{"formula": "rhombohedral SmScB2O6", "sg": "R-3, #148", "xc": "HSE", "remark": "4f levels left out", "calculated VBM–CBM gap [eV]": 6.56}
{"formula": "Li5Cr3O7", "sg": "P21/m", "xc": "r²SCAN", "calculated VBM–CBM gap [eV]": 2.88}
{"formula": "orthorhombic Tl3SeBr", "sg": "Cmc21, #36", "xc": "r²SCAN", "calculated VBM–CBM gap [eV]": 0.82}
{"formula": "hexagonal cesium magnesium chloride (CsMgCl3)", "sg": "P63/mmc, #194", "xc": "HSE", "calculated VBM–CBM gap [eV]": 6.80, "measured": "band gap 8.5 eV"}
{"formula": "triclinic Hf2Br6Cl", "sg": "P-1, #2", "xc": "HSE", "calculated VBM–CBM gap [eV]": 1.20}
{"formula": "Rb2SnO3", "sg": "Cmcm", "xc": "HSE", "calculated VBM–CBM gap [eV]": 3.93}
{"formula": "monoclinic NiZnF6", "sg": "P21/c, #14", "xc": "HSE", "calculated VBM–CBM gap [eV]": 3.64}
{"formula": "monoclinic BaAsS3", "sg": "P21/c, #14", "xc": "HSE", "calculated VBM–CBM gap [eV]": 2.46}